Crystal & Symmetry & System & Theory & Computed electronic band gap [eV] & lab value \\
\hline
BaSrZnCd3Al2Si2 & P1 & - & HISS+SOC & 0.00 & - \\
anatase TiO2 & I41/amd & - & PBE0 & 4.45 & band gap 3.2 eV (anatase) \\
tristrontium diphosphide (Sr3P2) & P-3m1, trigonal & - & PBEsol+D3 & 0.56 & - \\
Be3SO2 & Cmc2_1, orthorhombic & - & r2SCANh & 6.69 & - \\
ordered MgZnSn0.5Si0.5O4 & C2/m, monoclinic & - & HSE06 & 4.37 & - \\
ordered Ba0.75Ca0.25 & P-6m2, hexagonal & - & HSE06 & 0.00 & - \\
LaHgO6I & P312 & - & rVV10 & 1.27 & - \\
strontium orthovanadate (Sr3V2O8) & R-3m, rhombohedral & - & PBE0 & 6.04 & optical gap 3.75 eV (powder, diffuse reflectance edge) \\
molybdenum diarsenide (MoAs2) & C2/m, monoclinic & starting from the C2/m structure & HSE06 & 0.00 & band gap 0 eV (a metal, no gap) \\
ordered Hf0.25Zr0.75TaN & I4mm, tetragonal & - & r2SCAN & 0.00 & - \\
NaBO2 & Cc & - & M11 & 10.88 & - \\
LuBiO3 & R-3, rhombohedral & pressure: 8 GPa & optB88-vdW & 1.99 & - \\
Fr2CdH4 & I4/mmm & +1.8% shear strain between [001] and [110] & r2SCAN+D3(BJ) & 1.92 & - \\
AuGeBi & P3m1, trigonal & - & r2SCAN & 0.00 & - \\
BaCa2Br6 & P-31m & +2.4% uniaxial strain along [0001] & DD-RSH-CAM & 7.66 & - \\
EuZn & P4/mmm, tetragonal & - & LDA+U & 0.00 & - \\
L12 VRh3 & - & -1.5% uniaxial strain parallel to [111] & PBEsol & 0.00 & - \\
CaAlGa3O7 & P1, triclinic & - & B1WC & 4.55 & - \\
Y2Ni2Ga & Immm & - & PBEsol & 0.00 & - \\
MnIrCoGe & F-43m, cubic & - & HSE06 & 0.00 & - \\
CaCuNiP2 & I-4m2, tetragonal & - & rSCAN & 0.00 & - \\
La2GaSn2Ge & P-6m2, hexagonal & - & HSEsol+SOC & 0.00 & - \\
aluminium monoselenide (AlSe) & R-3m, rhombohedral & - & PBEsol0 & 2.58 & - \\
indium(III) arsenate (InAsO4) & I4_1/a, tetragonal & - & HSE06@PBE & 3.20 & - \\
Ru3As7P5 & P1, triclinic & - & PBE0 & 2.03 & - \\
LiNbOsGe & F-43m, cubic & - & HSE06 & 0.88 & - \\
AlSeCl7 & P1 & - & r2SCAN0 & 5.04 & - \\
Rb5CuO2Te & P4/mmm & - & HISS & 2.68 & - \\
ordered Hf1.5Zr0.5N2Se & Cm, monoclinic & - & PBEsol & 0.45 & - \\
ordered Zn2Al0.5Ga1.5O5 & Fmm2, orthorhombic & - & DD-RSH-CAM & 3.72 & - \\
Nb3Al2 & P4/mbm, tetragonal & - & HSE06 & 0.00 & - \\
NbTiCN & P-6m2, hexagonal & - & PBEsol & 0.00 & - \\